{"formula": "PbSi4O9", "sg": "P-6c2", "xc": "LAK", "hole mass (harmonic mean over directions) [m_e]": 2.818}
{"formula": "YbOCl", "sg": "R-3m", "case": "-2% uniaxial strain along [11-20]", "xc": "B3LYP", "remark": "4f levels left out", "computed band gap [eV]": 6.44}
{"formula": "MnTiVO4", "sg": "Cm", "xc": "EV93", "net magnetic moment [μB per atom]": 0.37}
{"formula": "CrIBr2", "sg": "C2", "case": "spins alternating (100) planes", "xc": "TASK", "largest spin moment on one atom [μB]": 3.370}
{"formula": "Li2WS4", "sg": "I-42m", "xc": "hybrid DFT (HSE06)", "computed band gap [eV]": 2.60}
{"formula": "VRe", "sg": "P21/m", "case": "+4.5% shear strain between [010] and [100]", "xc": "PET-OMat-S (machine-learned potential)", "energy relative to the unstrained cell [meV/atom]": 11.41, "shear stress [GPa]": 5.698}
{"formula": "K3CrO4", "sg": "I-42m", "xc": "WC", "net magnetic moment [μB per atom]": 0.12}
{"formula": "IrCo5Ag2", "sg": "Amm2", "case": "+1% uniaxial strain along [001], other dimensions held", "xc": "HISS", "computed band gap [eV]": 0.00}
{"formula": "NbCo2Si", "sg": "Fm-3m", "xc": "DFT-PBEsol", "lowest optical phonon at the zone centre (negative if imaginary) [cm⁻¹]": 109.3, "reflectance at 589 nm [%]": 53.51, "refractive index at 589 nm": 5.013, "extinction coefficient at 589 nm": 2.642, "refractive index at 193 nm": 1.749, "extinction coefficient at 193 nm": 2.450}
{"formula": "K6Na6BiP3", "sg": "Cm", "xc": "DFT-PBEsol", "formation energy [eV per atom]": -0.30}
{"formula": "AgFeS2", "sg": "I-4", "xc": "DFT-PBEsol", "net magnetic moment [μB per atom]": 0.00}
{"formula": "CH6BF4N3", "sg": "R3m", "case": "at 3 GPa", "xc": "DFT (LDA)", "computed band gap [eV]": 5.50, "measured": "CH6BF4N3 (R3m) at ambient pressure: optical gap 6.42 eV (UV transmission cut-off edge)"}
{"formula": "YLuAl2O6", "sg": "P-3m1", "xc": "DFT (LDA)", "computed band gap [eV]": 3.50}
{"formula": "LuMoN2", "sg": "R-3m", "xc": "PET-OMAD-S (machine-learned potential)", "shear modulus (Hill average) [GPa]": 154.2, "Young's modulus (Hill average) [GPa]": 379.6, "elastic constant C11 [GPa]": 435.0, "elastic constant C12 [GPa]": 141.3, "elastic constant C13 [GPa]": 142.9, "elastic constant C33 [GPa]": 396.5}
{"formula": "Al8N3As4Sb", "sg": "P3m1", "xc": "DFT-PBEsol", "volume [Å³ per atom]": 18.3}
{"formula": "Ca4Ag4Bi3Sb", "sg": "I4mm", "xc": "DFT-PBEsol", "remark": "without LO-TO splitting", "highest zone-center phonon frequency [cm⁻¹]": 175}